Calculated properties

Formula  Symmetry  Case  Functional  Result  measured
tetragonal Mo5Si3  I4/mcm  at 4 GPa  DFT (r2SCAN)  V/N 14 A^3/atom  Mo5Si3 (I4/mcm) at ambient pressure: volume = 14.17 Å³/atom (diffraction)
LaCo2Zn2  I4/mmm  on the lattice of LaPt2Zn2  DFT (LDA)  magnetization M 0.3 Bohr magnetons per atom  -
cubic Ir3Ga  Fm-3m  -  LDA (VWN)  magnetization M 0.0 Bohr magnetons per atom  -
cubic Pt7Pd  Fm-3m  +0.75% biaxial strain in the (001) plane  EAM (force field)  ΔE vs. the undeformed cell 1.205 meV atom⁻¹; mean in-plane stress σ_∥ (positive = tensile) 1.662 GPa  -
rhombohedral Mg4Pt2Ag  R-3m  -2.4% biaxial strain in the (0001) plane, other dimensions held  rev-vdW-DF2  N(E) within ~0.2 eV of E_F 0.353 states/eV per atom  -
MgHg2Zn3Te6  Pmm2  at 2 GPa  DD-RSH-CAM  calculated minimum vertical band gap 1.577 eV  -
cubic lead tetrafluoride (PbF4)  I-43m  at 2 GPa  rev-vdW-DF2  V/N 14 A^3/atom  PbF4 (I4/mmm) at ambient pressure: volume = 14.48 Å³/atom (diffraction)
tetragonal MgLi2PbS4  I-42m  -  PBEsol+D3  calculated minimum vertical band gap 1.237 eV  -